Simulation summary

## Mn4O(PO4)2 [P21/c], (100) surface
r²SCAN+U results
ionization potential (IP): 5.09 eV

## NdMg2FeO6 [Pc], (10-1) surface
r2SCAN results
remark: may be polar
surface energy σ: 1.53 J/m^2

## cubic CoFeMnGe [F-43m]
r2SCAN results
magnetic moment: 1.01 μ_B/atom
expt.: saturation moment per atom 1.052 μB (5 K, SQUID magnetometry)

## α-NaFeO2-type BiKS<sub>2</sub>, (10-14) surface
r2SCAN results
ionization potential (IP): 4.74 eV

## TlCu3S2 [C2/m], (001) surface
r2SCAN results
ionization potential (IP): 3.49 eV

## orthorhombic Ru<sub>2</sub>Si [Pnma]
r2SCAN results
magnetic moment: 0.00 μ_B/atom

## Fe13Ge3 [Pm-3m], j: 0.45, double counting: fixed, bands: r2scan, kelvin: 600
r²SCAN+DMFT at 600 K with J = 0.45 eV and a fixed double counting results
minimum of the magnetic-ion character at the VBM and at the CBM (DMFT, 0 if gapless or if the gap is set by a wide band): 0.00 %

## CdZnTe2 [P-4m2]
HSE06+D3 results
magnetic moment: 0.00 μ_B/atom